First-principles data

Q: What does PET-OMat-S (machine-learned potential) give for Ga3AlO6 (R3) (-1% biaxial strain in the (0001) plane)?
A: The mean atomic volume is 9.6 Å³/atom.

Task: estimate the GGA-PBEsol result for HfMoSe5 (I4mm, No. 107).
Answer: mean atomic volume 39.5 Å³/atom

Q: What does PBE+D3(BJ) give for hcp Zn (at 8 GPa)?
A: The mean atomic volume is 13.1 Å³/atom.
As measured, Zn (P63/mmc) at ambient pressure has a volume of 15.21 Å³/atom (diffraction).

Task: estimate the r²SCAN result for Sn<sub>3</sub>SiO<sub>8</sub> (R-3) (+1% uniaxial strain along [11-20]).
Answer: mean atomic volume 10.1 Å³/atom

Task: estimate the PET-OMAD-S (machine-learned potential) result for PbSc<sub>2</sub>ZrO<sub>6</sub> (R32) (at 16 GPa).
Answer: mean atomic volume 11.5 Å³/atom

Task: estimate the PET-OMAD-S+D3(BJ) (machine-learned potential) result for Ba<sub>2</sub>ZrTiO<sub>6</sub> (Fm-3m) (+1.5% biaxial strain in the (001) plane).
Answer: mean atomic volume 13.5 Å³/atom

Task: estimate the GGA-PBEsol result for LaYV2O6 (P-3m1) (spins ferromagnetic).
Answer: mean atomic volume 13.0 Å³/atom

Q: What does rigid-ion Morse (force field) give for cubic perovskite CaTiO<sub>3</sub> (-1% biaxial strain in the (001) plane)?
A: The mean atomic volume is 11.3 Å³/atom.
In experiments on unstrained CaTiO3 (Pnma), the volume is 11.18 Å³/atom (diffraction).

Task: estimate the Tersoff (force field) result for 4H-Ge (P6<sub>3</sub>/mmc) (+3% biaxial strain in the (0001) plane).
Answer: mean atomic volume 23.8 Å³/atom
When unstrained Ge (Fd-3m) is measured, the volume is 22.64 Å³/atom (298 K, diffraction).

Task: estimate the PBE+D4 result for Bi8Te9 (R-3m).
Answer: mean atomic volume 34.2 Å³/atom
In the lab, it shows a volume of 34.02 Å³/atom (diffraction).

Task: estimate the PET-MAD-S 1.6+D3(BJ) (machine-learned potential) result for Mo<sub>2</sub>S<sub>2</sub>SeTe (P3m1).
Answer: mean atomic volume 20.1 Å³/atom

Q: What does GGA-PBEsol give for TbAs (Fm-3m) (+0.5% uniaxial strain along [110])?
A: The mean atomic volume is 23.9 Å³/atom.
As measured, unstrained TbAs (Fm-3m) has a volume of 24.69 Å³/atom (diffraction).

Task: estimate the PBE+D3(BJ) result for InSb<sub>3</sub>S<sub>6</sub> (R3m).
Answer: mean atomic volume 23.3 Å³/atom

Q: What does GFN1-xTB (tight binding) give for Ga<sub>3</sub>AlN<sub>4</sub> (P-43m) (-0.5% uniaxial strain along [111])?
A: The mean atomic volume is 12.7 Å³/atom.

Task: estimate the GFN1-xTB (tight binding) result for Ga2AlP3 (P3m1) (-2.4% uniaxial strain along [1-100]).
Answer: mean atomic volume 21.9 Å³/atom

Q: What does GGA-PBEsol give for ScInN2 (Cm)?
A: The mean atomic volume is 11.9 Å³/atom.

Q: What does PET-OMat-S (machine-learned potential) give for Ru<sub>2</sub>Co<sub>3</sub>Cu<sub>5</sub> (P-6m2) (+2% biaxial strain in the (10-10) plane)?
A: The mean atomic volume is 12.3 Å³/atom.

Q: What does PET-OMAD-S (machine-learned potential) give for hexagonal Ag<sub>2</sub>O?
A: The mean atomic volume is 13.7 Å³/atom.
As measured, Ag2O (Pn-3m) has a volume of 17.50 Å³/atom (diffraction).

Q: What does PET-OMat-S (machine-learned potential) give for RuNi<sub>3</sub>Si<sub>8</sub> (C2/m)?
A: The mean atomic volume is 13.8 Å³/atom.

Q: What does GGA-PBEsol give for Si<sub>3</sub>C (P3m1) (at 1.5 GPa)?
A: The mean atomic volume is 14.3 Å³/atom.

Q: What does GGA-PBEsol give for geikielite (MgTiO3) (R-3) (at 5 GPa)?
A: The mean atomic volume is 9.9 Å³/atom.
As measured, MgTiO3 (R-3) at ambient pressure has a volume of 10.25 Å³/atom (diffraction).

Task: estimate the rev-vdW-DF2 result for W<sub>3</sub>MoO<sub>8</sub> (P-6m2).
Answer: mean atomic volume 11.4 Å³/atom

Q: What does GGA-PBE give for Ba<sub>2</sub>ScNbO<sub>6</sub> (P4/mmm)?
A: The mean atomic volume is 14.4 Å³/atom.

Q: What does GGA-PBEsol give for TaNbO<sub>5</sub> (Pm) (+2% uniaxial strain along [001])?
A: The mean atomic volume is 13.8 Å³/atom.

Task: estimate the r²SCAN result for AuGaS2 (P-3m1).
Answer: mean atomic volume 17.9 Å³/atom

Q: What does GGA-PBE give for MoCo<sub>2</sub>NiSi<sub>8</sub> (R3m)?
A: The mean atomic volume is 13.7 Å³/atom.

Task: estimate the RPBE result for SrAl<sub>4</sub> (I4/mmm).
Answer: mean atomic volume 22.7 Å³/atom

Q: What does GGA-PBE give for NaCl-type GaN?
A: The mean atomic volume is 9.9 Å³/atom.
Experimentally, GaN (P63mc) has a volume of 11.52 Å³/atom (diffraction).

Q: What does GGA-PBE give for CsRbFCl (P4mm) (+0.5% uniaxial strain along [110])?
A: The mean atomic volume is 35.7 Å³/atom.

Task: estimate the PET-OMAD-S (machine-learned potential) result for TaTe4 (P4/mcc).
Answer: mean atomic volume 28.8 Å³/atom
Experimentally, TaTe4 (P4cc) has a volume of 28.89 Å³/atom (diffraction).

Task: estimate the GGA-PBEsol result for BaSnS<sub>2</sub> (P2<sub>1</sub>/c) (-1% uniaxial strain along [010]).
Answer: mean atomic volume 27.9 Å³/atom
Experimentally, unstrained BaSnS2 (P21/c) has a volume of 28.57 Å³/atom (diffraction).

Task: estimate the PET-OMat-S (machine-learned potential) result for LaY<sub>3</sub>Al<sub>8</sub> (C2/m).
Answer: mean atomic volume 20.9 Å³/atom